At the r2SCAN+rVV10 level, NbIrS4 (space group Pmn21) shows a V/N of 19.3 Å³/atom.
At the r2SCAN level, beta′-gadolinium molybdate shows a V/N of 17.1 Å³/atom. Measurements on it find a volume of 17.03 Å³/atom (diffraction).
According to r2SCAN, a random substitutional alloy of Zr0.267Hf0.733C (space group #225) has a V/N of 12.6 Å³/atom.
According to r2SCAN, a random alloy of Zn0.933Sn0.067S (space group F-43m) (remark: The cell didn't keep the structure that is given, since its atoms moved up to 1.4 Å from their sites and the atoms of one kind of site moved 0.31 Å together, so its values are those of a distorted form) has a V/N of 20.1 Å³/atom.
According to r2SCAN+rVV10, a random substitutional alloy of AgAlS1.5Te0.5 (space group #122) has a V/N of 23.0 Å³/atom.
According to r2SCAN, a random substitutional alloy of Ru0.767Ni0.233Al (space group #221) has a V/N of 12.9 Å³/atom.
At the r2SCAN level, a random alloy of Co0.75Mn0.25Si (space group P213) shows a V/N of 10.8 Å³/atom.
According to r2SCAN, a random substitutional alloy of Hf0.75Ti0.25Si2 (space group #63) has a V/N of 15.7 Å³/atom.